1. ZrHfN2 (space group P-6m2, hexagonal): PW91 DOS near EF (about ±0.2 eV) 0.270 states/eV per atom
2. CrRb3Br6 (space group I4/mmm, tetragonal), at 2 GPa: DFT (PBEsol) average volume per atom 35 Å3/atom
3. In2S3 (space group R-3m, rhombohedral), -0.75% biaxial strain in the (0001) plane: HSE06@PBE calculated minimum vertical band gap 1.708 eV; vs observed: unstrained In2S3 (β, I41/amd): smallest direct gap = 2.03 eV (300 K, optical)
4. TaSiGeC (space group R3m): DFT (PBE) formation energy 0.3 eV/atom
5. ferroelectric orthorhombic ZrO2, -1.5% biaxial strain in the (001) plane, other dimensions held: DFT (PBEsol) (remark: without LO-TO splitting) highest optical phonon frequency at Γ 739 cm^-1; vs observed: unstrained ZrO2 (monoclinic, P21/c): highest zone-centre phonon = 757 cm⁻¹ (highest Raman-active mode, Raman spectroscopy)
6. Mg2GeSiN4 (space group I-4, tetragonal), at 10 GPa: DFT (PBEsol) hole conductivity effective mass (directional harmonic mean) 1.284 m_0
7. AlBNAs (space group P-6m2, hexagonal), -0.5% biaxial strain in the (0001) plane: PBE+D3(BJ) (remark: doubtful) hole conductivity effective mass (directional harmonic mean) 0.217 m_0
8. TiAs (space group P63/mmc, hexagonal), +1% biaxial strain in the (0001) plane: PET-OMat-S (machine-learned potential) average volume per atom 18 Å3/atom
9. ScCsRb2F6 (space group I4/m, tetragonal): DFT (LDA) lowest zone-centre optic mode frequency (negative when imaginary) -62.01 cm^-1
10. Th2BiO2I (space group P4mm): DFT (PBEsol) C33 68.97 GPa, C44 63.20 GPa, isotropic Poisson ratio (VRH) 0.216, polycrystalline longitudinal sound velocity 3.574 km/s, S-wave velocity of the polycrystalline material 2.150 km/s, Debye temperature from elastic wave velocities 252.8 K
11. Al2Ga2PSb3 (space group Pm, monoclinic), +2.25% biaxial strain in the (001) plane: DFT (PBEsol) lowest zone-centre optic mode frequency (negative when imaginary) 44.02 cm^-1
12. Ru2SrBaO6 (space group P4/mmm, tetragonal), +1% uniaxial strain along [110]: SevenNet-0 (machine-learned potential) strain energy per atom 0.556 meV atom⁻¹, uniaxial stress σ (positive in tension) 1.406 GPa
13. cubic perovskite BaNbO3 (space group Pm-3m): DFT (LDA) formation energy -3.2 eV/atom
14. RuMnAs (space group P-62m, hexagonal), at 6 GPa: DFT (LDA) DOS near EF (about ±0.2 eV) 0.759 states/eV per atom, spin polarisation in the vicinity of the Fermi level -10.67 %, largest local spin magnetic moment μ_spin 3.204 Bohr magnetons
15. BN, two-dimensional structure, +3% biaxial strain in its plane: hybrid DFT (HSE06) VBM depth below vacuum 6.7 eV
16. MgP2SnS6, two-dimensional structure: GLLB-SC hole conductivity effective mass (directional harmonic mean) 0.922 m_0
17. K (space group Fm-3m, cubic): PET-OMAD-S (machine-learned potential) average volume per atom 71 Å3/atom; vs observed: K (Im-3m): volume = 71.77 Å³/atom (66 K, diffraction)
18. Ni5Co12Eu2 (space group R-3m, rhombohedral): PBE+U a 8.387 Å, lattice parameter c 12.15 Å
19. B2NP (space group R3m): PET-OMAD-S (machine-learned potential) (remark: without LO-TO splitting) highest optical phonon frequency at Γ 995 cm^-1
20. FeBiO2F2 (space group C2/c, monoclinic): PBE+U largest local spin magnetic moment μ_spin 4.350 Bohr magnetons
21. ScCu2GaO4 (space group P-3m1): DFT (PBEsol) (remark: doubtful) hole conductivity effective mass (directional harmonic mean) 1.250 m_0
22. Ge2Sc2Te5 (space group P-3m1), +1% uniaxial strain along [1-100]: DFT (LDA) hole conductivity effective mass (directional harmonic mean) 0.589 m_0, strain energy per atom 0.641 meV atom⁻¹, uniaxial stress σ (positive in tension) 0.760 GPa
23. SnCs2F6 (space group P-3m1, trigonal): CHGNet 0.3.0 (machine-learned potential) bulk modulus K 20 GPa
24. Ni3CoTa4Si4 (space group Pm, monoclinic): DFT (PBE) formation energy -0.7 eV/atom